Calculations on vacancy-ordered double perovskite Cs2SnCl6 in Fm-3m with PBE yield a lowest ω_opt(Γ) (< 0 if imaginary) of 37.84 cm^-1, a mean high-frequency relative permittivity of 2.699, an orientationally averaged refractive index in the long-wavelength limit of 1.643 and a birefringence Δn (n_e − n_o) of 0.000. Measurements on it find a refractive index of 1.672 (cubic, at 589 nm).
With PET-OMat-S (machine-learned potential), we obtain for PbSb2O6-type SrSb2O6 (-2% strain applied along the [0001] axis) an average volume per atom of 15 Å³ per atom. In the lab, unstrained SrSb2O6 (P-31m) shows a volume of 14.35 Å³/atom (294 K, diffraction).
With LDA, we obtain for monoclinic Co2RuTiSi8 in P2/m (at a pressure of 4 GPa) a density of states within about 0.4 eV of the Fermi energy of 0.350 states/eV per atom.
Calculations on monoclinic Ge4SSe3 in Pm ((001) in-plane biaxial strain of -2.4%, no out-of-plane cell relaxation) with LDA yield a theoretical bandgap of 0.2 eV. Measurements on GeS0.25Se0.75 (alloy, Pnma) find a band gap of 1.27 eV (nanostructure, diffuse reflectance).
With PBEsol, we obtain for orthorhombic VIn2PO8 in Amm2 (under biaxial strain of +3.6% in the (001) plane) a theoretical minimum direct band gap of 2.628 eV.
Calculations on monoclinic MgSiO3 in Cm with SevenNet-l3i5+D3(BJ) (machine-learned potential) (remark: without LO-TO splitting) yield a highest Γ-point phonon frequency of 942 cm^-1. Measurements on MgSiO3 (R-3) find a highest zone-centre phonon of 802 cm⁻¹ (powder, 293 K, Raman spectroscopy).
Calculations on tetragonal MgLiSb in P4/nmm with PBEsol yield an elastic stiffness c33 of 71.41 GPa and an elastic stiffness c44 of 32.30 GPa.
Calculations on double perovskite Ba2FeMoO6 in Fm-3m (at 4 GPa) with PBE yield a lattice parameter a of 8.066 Å, a density of 6.612 g/cm^3, a mean NN distance of 2.146 Å and an average nearest-neighbor distance at the 6-coordinate Fe site of 2.080 Å. When Ba2FeMoO6 (double perovskite, Fm-3m) at ambient pressure is measured, a = 8.06 Å.
With PET-MAD-S 1.6 (machine-learned potential), we obtain for trigonal AlYScN3 in P3m1 (at the lattice parameters of ScInAlN3) a Hill-averaged shear modulus G_H of 156.4 GPa, a Young's modulus E in the Hill approximation of 384.7 GPa, an elastic stiffness c11 of 435.8 GPa, an elastic stiffness c12 of 152.9 GPa, an elastic stiffness c13 of 118.4 GPa and an elastic stiffness c33 of 483.7 GPa.
With PBE, we obtain for TiGeO4 in P-421m (-1.5% biaxial strain in the (001) plane) an E_strained − E_unstrained of 5.184 meV per atom and a mean in-plane stress σ_∥ (positive = tensile) of -5.170 GPa.
Calculations on monoclinic Al3GaAsSb3 in Cm with PET-MAD-S 1.6 (machine-learned potential) (remark: without LO-TO splitting) yield a highest Γ-point phonon frequency of 344 cm^-1.
Calculations on zinc-blende GaSb with PBE yield a bulk modulus B of 44 GPa. Measurements on GaSb (F-43m) find a bulk modulus of 57 GPa (zincblende).